Computed values

WK2O4 (C2/m, no. 12) / revTPSS / unit-cell parameter a: 12.501 Å / b: 6.196 Å / c: 7.627 Å / β angle: 116.17 degrees; vs lab value: a = 12.39, b = 6.105, c = 7.56 Å (crystal structure determination, on the paper's own axes)
La2O2(SO4) (C2/c) / BEEF-vdW / unit-cell parameter a: 14.526 Å / b: 4.340 Å / c: 8.496 Å / β angle: 107.19 degrees; vs lab value: a = 14.362, b = 4.288, c = 8.391 Å (single crystal, single-crystal diffraction, on the paper's own axes)